{"formula": "NaCl-type ThSb", "case": "(001)-oriented surface, 18.9-Å-thick slab", "xc": "r2SCAN+rVV10", "workfunction [eV]": 3.5}
{"formula": "Cu₃Sn", "sg": "P6₃/mmc", "xc": "r²SCAN", "volume per atom [Å³/atom]": 14, "experiment": "Cu3Sn (Cmcm): volume = 14.29 Å³/atom (293 K, diffraction)"}
{"formula": "Pt4S3Se5", "sg": "P3m1", "case": "Cl substituting for S (site 1 of 3), 1 in 9", "xc": "vdW-DF-C09", "remark": "doubtful: it includes the strain energy of another functional's geometry", "ΔE_sub [eV]": 0.5}
{"formula": "Fe₂CoCu", "sg": "Pmmm", "case": "(110)-oriented surface, 8.0-Å-thick slab", "xc": "DFT-LDA", "largest on-site spin moment [μ_B]": 2.478}